First-principles data

r2SCAN predicts that CuFe3S5 in P21 (transition: Néel) has a ΔE (magnetically ordered → spin-disordered) of 181 meV per spin, a proportion of spin magnitude preserved under magnetic disorder of 102 % and a P(spin-disordered) − P(spin-ordered) of 1.3 GPa.
r2SCAN predicts that GdAuBi in F-43m has a compression modulus of 70 GPa.
r2SCAN gives La3Si2B12 in Cmmm a ΔEf of -0.62 eV per atom.
r2SCAN predicts that Sr2FeIrO6 in No. 139 has a ΔEf of -2.08 eV per atom.
r2SCAN gives α-Sn2P2O7 in P21/c an atomic volume of 15.4 Å3/atom. Experiment gives Sn2P2O7 (P-1) a volume of 15.01 Å³/atom (93 K, diffraction).
r2SCAN predicts that Ba2Pt9Ag2Cd6 in No. 166 has a volumetric mass density of 12.98 g/cc, a signed distance to the hull of all other phases (positive above) of 16 meV per atom, an atomization energy per atom of 4.03 eV per atom and a DOS at EF of 0.34 per eV per atom.
PBE gives barium fluoride in No. 186 a calculated band gap of 6.39 eV. When BaF2 (Fm-3m) is measured, the band gap is 10.59 eV.
r²SCAN+rVV10 predicts that nickel dioxide in No. 58 (spin-restricted) has a ΔEf of -0.86 eV per atom.
r²SCAN+U gives zinc molybdate in No. 82 a magnetic moment of 0.00 μB/atom.
r²SCAN+rVV10 predicts that SrCa4Sb4 in No. 64 has an atomic volume of 31.5 Å3/atom.
r2SCAN gives LaMgIr3Si in No. 187 a ΔEf of -0.68 eV per atom.
r2SCAN predicts that LiNi4CuSi2 in No. 123 has a magnetic moment of 0.00 μB/atom.
r2SCAN gives Lu3AuC in Pm-3m an atomic volume of 20.6 Å3/atom.
r2SCAN predicts that Li4NiCuN2 in P6/mmm has an atomic volume of 10.7 Å3/atom.
r²SCAN+U predicts that NaFe(SeO4)2 in No. 12 has a largest site-resolved magnetic moment of 4.02 μB, a μ0M of 0.00 T and an energy advantage of parallel spin alignment over the best alternative arrangement of -8 meV per magnetic atom.
PBE gives ScTi2Al in No. 63 a largest site-resolved magnetic moment of 0.24 μB, a μ0M of 0.11 T, an absolute value of the spin polarization at EF of 28 % and an energy advantage of parallel spin alignment over the best alternative arrangement of 2 meV per magnetic atom.
r2SCAN gives Lu3RhAg2Al3 in P-62m a calculated band gap of 0.00 eV.
r2SCAN predicts that BaBe4O5 in C2/m has a shear elastic modulus of 102 GPa and an E-modulus of 247 GPa.
r²SCAN+rVV10 predicts that BeNbF6 in No. 12 (remark: the magnetic order is undecided) has a largest site-resolved magnetic moment of 0.44 μB, a μ0M of 0.00 T and an energy advantage of parallel spin alignment over the best alternative arrangement of 0.0 meV per magnetic atom.
r2SCAN predicts that RbMnFeSe3 in No. 20 has a magnetic moment of 0.00 μB/atom.
r²SCAN+rVV10 predicts that GaAsO3 in R-3 (orbitals: As Ga O) has an E_exf per unit area of 15.4 meV Å⁻², a relative As-s weight at the valence band edge of the isolated layer of 15 %, a proportion of arsenic p states at the top of the valence band of a free-standing single layer of 19 %, a relative Ga-s weight at the valence band edge of the isolated layer of 0.0 %, a proportion of gallium p states at the top of the valence band of a free-standing single layer of 0.0 % and a relative O-s weight at the valence band edge of the isolated layer of 0.0 %.
r²SCAN+rVV10 gives Rb2LiDyCl6 in No. 87 a volumetric mass density of 3.43 g/cc and a signed distance to the hull of all other phases (positive above) of -12 meV per atom.
HSE06 predicts that TlAuI2 in C2/m has an atomic volume of 55.8 Å3/atom.
PBE gives CsTi3Sb5 in No. 191 a volumetric mass density of 5.36 g/cc, a signed distance to the hull of all other phases (positive above) of -5 meV per atom, an atomization energy per atom of 3.79 eV per atom and a DOS at EF of 0.52 per eV per atom.